Experimentally, CsAuI3 (I4/mmm) has a band gap of 1.31 eV.
Task: estimate the HSE06 result for tetragonal CsAuI3 perovskite (space group I4/mmm) (on the r2SCAN+rVV10 structure).
Answer: calculated bandgap 0.77 eV

In the lab, AlZr3 (Pm-3m) shows a Young's modulus of 135 GPa (L1_2).
Task: estimate the LAK result for AlZr3 (space group Pm-3m).
Answer: isotropic shear modulus 51.4 GPa, E_iso 130 GPa, isotropic Poisson's ratio 0.265, elastic stiffness c11 133 GPa, elastic stiffness c12 71.3 GPa and elastic stiffness c13 71.3 GPa

Task: estimate the LDA result for Sr2Si5N8 (space group Pmn21).
Answer: V/N 11.8 Å3/atom

Task: estimate the r2SCANh result for double perovskite WCoBa2O6.
Answer: ΔEf -2.67 eV/atom

Q: What does r²SCAN give for Cr3C2 (space group Pnma)?
A: The elastic stiffness c33 is 411 GPa, the elastic stiffness c44 is 206 GPa and the elastic stiffness c66 is 219 GPa.

Q: What does r2SCANh give for SnAu2K2S4 (space group P-1) (geometry: r2SCAN-rVV10)?
A: The calculated Eg^dir is 2.89 eV.

In the lab, TaB2 (P6/mmm) shows a shear modulus of 228 GPa (powder) and a Young's modulus of 478 GPa (ceramic, 298 K, extrapolated to zero porosity).
Task: estimate the vdW-DF2 result for AlB2-type TaB2.
Answer: isotropic shear modulus 150 GPa, E_iso 380 GPa, isotropic Poisson's ratio 0.266, elastic stiffness c11 538 GPa, elastic stiffness c12 119 GPa and elastic stiffness c13 216 GPa

Q: What does HSE06 give for Fe2MgO4 (space group Imma) (r2SCAN+D3 geometry) (remark: D3 may have made this false; on the structure from r²SCAN+D3)?
A: The ion-clamped dielectric constant is 4.69.

Experimentally, SnV3 (Pm-3n) has a volume of 15.39 Å³/atom (diffraction).
Task: estimate the revPBE result for A15 SnV3.
Answer: V/N 15.5 Å3/atom

As measured, GaCuS2 (I-42d) has an electronic permittivity of 6.15 (chalcopyrite).
Task: estimate the B3LYP result for chalcopyrite GaCuS2.
Answer: ion-clamped dielectric constant 6.46

Task: estimate the r2SCAN+rVV10 result for cotunnite-type SrH2 (space group Pnma).
Answer: calculated bandgap 3.59 eV

Experimentally, In2SrAs2 (P63/mmc) has a = 4.222, c = 18.11 Å (hexagonal EuIn2P2 type, single crystal, 200 K, single-crystal X-ray diffraction).
Task: estimate the r2SCAN+D3 result for In2SrAs2 (space group P63/mmc).
Answer: lattice parameter a 4.227 Å and cell parameter along the c axis 18.110 Å

Task: estimate the PBEsol result for vacancy-ordered double perovskite Rb2TeBr6 (space group Fm-3m).
Answer: ΔEf -1.05 eV/atom

In the lab, CdP4 (P21/c) shows a volume of 20.67 Å³/atom (diffraction).
Q: What does vdW-DF-cx give for CdP4 (space group P21/c)?
A: The V/N is 20.2 Å3/atom.

Q: What does RPBE give for CsAg5Te3 (space group P42/mnm)?
A: The calculated Eg^dir is 0.24 eV.

In experiments on GaS (P63/mmc), the C33 is 35.8 GPa (β, single crystal, Brillouin scattering), the C44 is 8 GPa and the C66 is 44.3 GPa (Brillouin scattering by Polian et al.).
Task: estimate the LDA result for β-GaS (space group P63/mmc).
Answer: elastic stiffness c33 36.8 GPa, elastic stiffness c44 9.8 GPa and elastic stiffness c66 45.2 GPa